DFT results

HfO2 (Pca21), -2% biaxial strain in the (001) plane | DFT-PBEsol | effective mass of electrons 2.01 m_0
ordered Ta0.25Nb0.75P (Pmm2), +2.4% biaxial strain in the (010) plane, other dimensions held | DFT-PBEsol (remark: doubtful: the k-mesh, or the interpolation on it, may be too coarse) | D(E) averaged from about 0.2 eV below to about 0.2 eV above EF 0.134 states/eV per atom
BiAlO3 (R3m), at 2.5 GPa | DFT-PBE | calculated smallest direct gap 2.945 eV
SnHfS2Se2, two-dimensional structure | hybrid DFT (HSE06) (remark: doubtful) | conduction band minimum below the vacuum level 6.09 eV
GaN | GFN1-xTB (tight binding) | mean atomic volume 13.0 Å³ per atom; vs expt.: volume = 11.52 Å³/atom (diffraction)
PdMnSi (P-62m) | DFT-PBEsol | mean atomic volume 13.2 Å³ per atom
Sn3STe2 (P-3m1) | DFT-PBE | E_f -0.31 eV atom⁻¹
Sc2GaN3 (C2/m) | DFT (r2SCAN) (remark: doubtful: it includes the strain energy of another functional's geometry) | E_f -1.49 eV atom⁻¹